First-principles data

C28H24CoN18 (P-1)
functional: r²SCAN+rVV10 shifted to the HSE06 gap
refractive index at 589 nm (at 27° from a): 1.61
refractive index at 589 nm (at 25° from c): 1.66
refractive index at 589 nm (at 27° from b): 1.81

Pd$_{5}$Pt$_{6}$Rh (Immm, #71)
functional: r²SCAN
mean spins with what they induce (Rh): 1.19 μB

Al$_{3}$Co$_{2}$Zn (P4/mmm, #123)
functional: r²SCAN
resistivity times mean free path along worst axis: 54.1 ×10⁻¹⁶ Ω m²

Ca$_{6}$Pd$_{5}$Pt (Cmmm, #65)
functional: r²SCAN
states at the Fermi level per eV per atom of its element (Ca 3d): 0.25
states at the Fermi level per eV per atom of its element (Pd 4d): 0.14
states at the Fermi level per eV per atom of its element (Pt 5d): 0.17

orthorhombic Al2InRh2NiHf3 (Amm2)
functional: r²SCAN
interband ε2 (0.5 eV): 24
interband ε2 (0.75 eV): 20
interband ε2 (1 eV): 18
interband ε2 (1.25 eV): 40
interband ε2 (1.5 eV): 30
interband ε2 (2 eV): 21

Al$_{2}$B$_{28}$La (P1, #1)
functional: r²SCAN
formation energy: -0.15 eV per atom

S$_{8}$ScTa$_{4}$ (P6$_{3}$/mmc, #194)
functional: r²SCAN
reflectance (450 nm): 33 %
reflectance (550 nm): 31 %
reflectance (633 nm): 37 %
reflectance (650 nm): 36 %

Cs4Rb3KBr8 (R-3m)
functional: r²SCAN+rVV10
electron density of states mass: 0.38 m_e
effective density of conduction states at 300 K: 5.9e+18 per cm³
distance to the next conduction band: 0.60 eV
hole mass: 3.6 m_e
hole density of states mass: 7.4 m_e
effective density of valence states at 300 K: 5.1e+20 per cm³

Co$_{2}$CrNi (P4/mmm, #123)
functional: r²SCAN
magnetisation: 0.032 T
spin polarisation at Fermi level: 90 %

Cl$_{2}$PdS$_{4}$Se$_{2}$ (P-1, #2)
functional: r²SCAN+rVV10
volume: 24.2 Å³ per atom

FrZnBi (P-6m2)
functional: r²SCAN+rVV10
formation energy: -0.34 eV per atom

Ba$_{2}$In$_{4}$PdPt$_{3}$ (P-4m2, #115)
functional: r²SCAN
resistivity times mean free path along worst axis: 43.0 ×10⁻¹⁶ Ω m²

K$_{2}$NaSe$_{4}$U (P2/m, #10)
functional: r²SCAN+rVV10
energy above hull: 17 meV/atom
cohesive energy: 3.94 eV/atom
density: 4.69 g/cm³
formation energy with spin-orbit coupling: -1.473 eV/atom

AgK$_{3}$Np$_{2}$S$_{6}$ (C2/m, #12)
functional: r²SCAN+rVV10 shifted to the HSE06 gap
calculated onset above band gap: 0.01 eV
onset of direct absorption at 10 per μm: 2.19 eV
direct absorption at 589 nm: 0.00 per μm
efficiency of an ideal solar cell 0.5 μm thick by direct absorption: 19.1 %

Ir$_{3}$NiSb$_{4}$Sr$_{2}$ (P-4m2, #115)
functional: r²SCAN
colour CIELAB (L*): 73
colour CIELAB (a*): 1
colour CIELAB (b*): 5
colour CIELAB (C*): 5

CaB9N (R-3m)
functional: r²SCAN
electron effective mass: 0.59 electron masses

Ba$_{2}$F$_{8}$KLa (I-4m2, #119)
functional: r²SCAN
calculated least direct gap: 7.43 eV

BaZn2In2 (P4/nmm)
functional: r²SCAN
states at the Fermi level: 0.41 per eV per atom

Si$_{4}$Zn$_{4}$Zr$_{5}$ (I4/m, #87)
functional: r²SCAN
remark: metallic, and in good metals electrons carry most of the heat
bulk over shear modulus: 1.71
longitudinal sound speed: 6.05 km/s
transverse sound speed: 3.47 km/s
mean sound speed: 3.85 km/s
Debye temperature: 446 K
minimum lattice thermal conductivity: 1.1 W/(m K)

CdCeK$_{2}$O$_{4}$ (P2/m, #10)
functional: r²SCAN
nearest neighbours (Ce–O): 2.22 Å
nearest neighbours (Cd–O): 2.38 Å
nearest neighbours (K–O): 2.66 Å

Ba$_{2}$CrO$_{6}$Pu (Fm-3m, #225)
functional: r²SCAN+U
mean Bader basin volume (Ba): 21.9 Å³
mean Bader basin volume (Cr): 7.8 Å³
mean Bader basin volume (Pu): 13.9 Å³
mean Bader basin volume (O): 12.8 Å³

BeCd$_{4}$Se$_{5}$ (I-4, #82)
functional: r²SCAN+rVV10 shifted to the HSE06 gap
refractive index at long wavelengths: 2.48
electronic permittivity: 6.14
refractive index at 589 nm: 2.77
birefringence at long wavelengths: 0.011
birefringence at 589 nm: 0.023
onset of direct absorption at 1 per μm: 2.00 eV

FMo$_{2}$O$_{7}$Sc (P2/c, #13)
functional: r²SCAN
energy above hull: 0.0 meV/atom
cohesive energy: 5.93 eV/atom
density: 4.25 g/cm³

Ag$_{5}$BaIn (I-4m2, #119)
functional: r²SCAN
nearest neighbours (Ag–Ag): 2.81 Å
nearest neighbours (Ag–In): 2.83 Å
nearest neighbours (Ba–Ag): 3.22 Å

AgIn5S8 (C2)
functional: r²SCAN+rVV10
volume: 25.2 Å³ per atom

FeNi$_{2}$Te$_{2}$ (P2$_{1}$/m, #11)
functional: r²SCAN
magnetisation: 0.38 T
spin polarisation at Fermi level: -3 %

GaMg$_{5}$Pd$_{4}$ (P4/mmm, #123)
functional: r²SCAN
states at the Fermi level: 0.31 per eV per atom

Cl$_{6}$K$_{2}$PbSn (R3, #146)
functional: r²SCAN+rVV10
mean Bader charge (K): 0.87 e
mean Bader charge (Pb): 1.31 e
mean Bader charge (Sn): 1.34 e
mean Bader charge (Cl): -0.73 e

Fe$_{2}$Pt$_{8}$Rh (C2/m, #12)
functional: r²SCAN
mean Bader basin volume (Fe): 9.5 Å³
mean Bader basin volume (Rh): 13.7 Å³
mean Bader basin volume (Pt): 16.2 Å³

MgO$_{4}$V$_{2}$ (Cm, #8)
functional: r²SCAN+U
volume: 10.7 Å³ per atom
observed: MgO4V2 (Fd-3m): volume 10.66 Å³/atom (diffraction)

ordered Ag$_{2}$Te$_{0.5}$Se$_{2.5}$ (I4/m, #87)
functional: r²SCAN
band centre from the Fermi level (filled shells, Se 4p): -3.03 eV

CuPbScSe$_{3}$ (Cmcm, #63)
functional: r²SCAN shifted to the HSE06 gap
calculated onset above band gap: 0.43 eV
onset of direct absorption at 10 per μm: 2.54 eV
direct absorption at 589 nm: 1.8 per μm
efficiency of an ideal solar cell 0.5 μm thick by direct absorption: 17.2 %